Simulation summary

| Crystal | Symmetry | System | Functional | Remark | Result | observed |
|---|---|---|---|---|---|---|
| TaAuAl | P6₃/mmc, #194 | - | hybrid DFT (HSE06) | - | calculated band gap Eg 0.00 eV | - |
| CrSe | P63/mmc | - | hybrid DFT (HSE06) | - | D(E) averaged from about 0.4 eV below to about 0.4 eV above EF 0.313 states/eV per atom; spin polarization ratio near the Fermi energy 99.96 %; maximum site-projected spin moment 3.927 μB | ordered moment = 2.9 μB (powder, for Cr, in the basal plane, neutron diffraction) |
| Be2Zn3Se3TeS | Cm | - | DFT (PBEsol) | - | ΔEf -0.67 eV per atom | - |
| ScBiSbInO₆ | R3, #146 | 8 GPa | DFT (r2SCAN) | without LO-TO splitting | highest-frequency Γ mode without LO–TO splitting 701 cm⁻¹ | - |
| Mn₂RuC₆N₆ | P3̄1m, #162 | - | MACE-MPA-0 (machine-learned potential) | not the ground state; without LO-TO splitting | highest-frequency Γ mode without LO–TO splitting 2115 cm⁻¹ | - |
| WMoO₄ | Cmmm, #65 | - | DFT (PBEsol) | - | D(E) averaged from about 0.2 eV below to about 0.2 eV above EF 0.293 states/eV per atom; G_VRH 150.6 GPa; VRH-averaged elastic modulus E 386.9 GPa; free-carrier plasma energy averaged over all directions 4.186 eV; product of resistivity and electron mean free path, averaged over directions 15.37 10⁻¹⁶ Ω m²; ν_VRH 0.284 | - |
| Sc₄Nb₄Sn₃Ge | I4mm, #107 | - | DFT (r2SCAN) | - | ΔEf -0.54 eV per atom | - |
| RbCsSc2Se4 | P-6m2 | on the lattice of RbCsSc2S4 | MN12-SX | - | calculated band gap Eg 2.13 eV | - |